Calculated properties

MgBa2F6 (space group I4/mmm), (001) plane strained biaxially by +1.5%, remaining dimensions unchanged / r2SCAN meta-GGA / strain-induced change in total energy 3.360 meV/atom / average in-plane stress (tensile positive) 2.324 GPa
chalcopyrite copper gallium telluride, uniaxially strained by +2% along [100] / HSE06 hybrid DFT / lowest optical-branch frequency at the BZ center (negative for an imaginary mode) 57.70 cm^-1
Pt2KP2 (space group I4/mmm) / PET-MAD-S 1.6 (machine-learned potential) (remark: without LO-TO splitting) / highest Γ-point phonon frequency 311 cm^-1
rock-salt TlBr (space group Fm-3m) / SOGGA / computed Eg 1.77 eV; vs lab value: TlBr (CsCl type, Pm-3m): band gap 2.68 eV (indirect)
La2Co2Al (space group Immm) / HSE06 hybrid DFT / computed Eg 0.00 eV
ScCuSe2 (space group P-421m), on the lattice of ScCuS2 / DFT (PBEsol) / lowest optical-branch frequency at the BZ center (negative for an imaginary mode) 69.60 cm^-1
GaRbBr3 (space group C2/m) / r2SCAN meta-GGA / lowest optical-branch frequency at the BZ center (negative for an imaginary mode) 22.21 cm^-1 / mean clamped-ion dielectric constant 2.866 / long-wavelength index of refraction (isotropic average) 1.693
Cu2GeS3 (space group Cmc21) / DFT-LDA (remark: doubtful: it includes the strain energy of another functional's geometry) / E_form -0.42 eV atom⁻¹; vs lab value: Cu2GeS3 (Cc): formation enthalpy -214 kJ/mol, or -0.369 eV per atom (by electromotive force measurements)
MnAl2Te4 (space group I-42m), +1.12% shear strain between [001] and [110] / r2SCAN meta-GGA / maximum phonon frequency at Γ (simulation cell) 366.4 cm^-1 / maximum atom-resolved spin moment 4.487 Bohr magnetons / strain-induced change in total energy 0.240 meV/atom / shear component of the stress tensor 0.216 GPa
GaHgRhIr (space group F-43m) / HSE06 hybrid DFT / E_form -0.17 eV atom⁻¹
KNO3 (space group R3m), +1% biaxial strain in the (10-10) plane / r2SCAN+D3(BJ) / strain-induced change in total energy -0.052 meV/atom / average in-plane stress (tensile positive) 0.303 GPa
Sn2Mo3V3 (space group R32) / DFT (PBEsol) / ρ(300 K) 52.8 micro-ohm cm
ZnHg3CdSe5 (space group Imm2), external pressure of 8 GPa / PET-OMAD-S (machine-learned potential) / lowest optical-branch frequency at the BZ center (negative for an imaginary mode) -32.28 cm^-1
CdAg2SiSSe3 (space group Cm), ε_biax = +2% in the (001) plane / HSE06 hybrid DFT / atomic volume 25.3 Å³/atom
D03 YMg3 / MACE-MPA-0 (machine-learned potential) / atomic volume 24.5 Å³/atom
AlNbTa (space group I4mm) / PET-OMat-S (machine-learned potential) / compression modulus 156 GPa
GeSn2Te3 (space group C2/m) / r2SCAN meta-GGA / unit-cell edge length a 7.629 Å / cell length b 4.406 Å / lattice parameter c 10.83 Å / mass density 6.321 g/cm^3 / mean nearest-neighbour (NN) spacing 3.097 Å / mean interatomic distance between germanium and its 6 nearest neighbouring atoms 3.031 Å
TaPtRhZn (space group I-4m2) / r2SCAN+rVV10 / near-Fermi-level density of states (DOS, window half-width ≈ 0.2 eV) 0.281 states/eV per atom / Fermi-surface average of vF 3.200 10⁵ m/s
Ga2AlAg3O6 (space group C2/m) / HSE06 hybrid DFT / computed minimum direct band gap 2.472 eV
Sn4Au2Pd (space group R-3m) / DFT (PBEsol) / lowest optical-branch frequency at the BZ center (negative for an imaginary mode) 27.80 cm^-1
RaNa4P2 (space group R-3m), uniaxially strained by -3% along [1-100] / DFT (PBEsol) / strain-induced change in total energy 4.380 meV/atom / uniaxial tensile stress (negative in compression) -1.837 GPa
V2TiZrS8 (space group C2/m) / HSE06+D3(BJ) / computed Eg 0.00 eV
α-tin monosulfide, (010) plane strained biaxially by +2.4%, remaining dimensions unchanged / r2SCAN meta-GGA / mean nearest-neighbour (NN) spacing 2.636 Å / shortest S–X distance (X in the first shell) 2.636 Å / longest S bond length in the first coordination shell 2.643 Å
stannite Cu2HgSnSe4 (space group I-42m), +1.5% uniaxial strain along [110], other dimensions held / HISS / computed minimum direct band gap 0.778 eV / strain-induced change in total energy 1.852 meV/atom / uniaxial tensile stress (negative in compression) 1.569 GPa; vs lab value: unstrained Cu2HgSnSe4 (tetragonal, I-42m): band gap 0.17 eV
LaYCu2Ge2 (space group P-3m1) / PET-MAD-S 1.6 (machine-learned potential) / atomic volume 20.5 Å³/atom
La3GeTe2 (space group P-3m1) / HSE06 hybrid DFT / near-Fermi-level density of states (DOS, window half-width ≈ 0.2 eV) 0.330 states/eV per atom
K4GaBr5 (space group I4), +2% biaxial strain in the (001) plane / DFT-LDA / strain-induced change in total energy 3.354 meV/atom / average in-plane stress (tensile positive) 1.003 GPa
Zn2Cd4Se5Te (space group P3m1), external pressure of 0.5 GPa / r2SCAN meta-GGA / atomic volume 27.5 Å³/atom
YLaH4 (space group P4/mmm), (1+1) SL / BEEF-vdW / ρλ along the c-axis 17.97 10⁻¹⁶ Ω m²
Co6MoTa (space group P4/mmm) / r2SCAN+rVV10 / near-Fermi-level density of states (DOS, window half-width ≈ 0.2 eV) 0.848 states/eV per atom
Mg2TeSe (space group P-4m2) / r2SCAN meta-GGA / mass density 3.560 g/cm^3 / mean nearest-neighbour (NN) spacing 2.647 Å / mean interatomic distance between tellurium and its 4 nearest neighbouring atoms 2.765 Å / mean interatomic distance between selenium and its 4 nearest neighbouring atoms 2.607 Å
CS14 (space group R-3m), external pressure of 6 GPa / DFT-LDA / computed minimum direct band gap 1.787 eV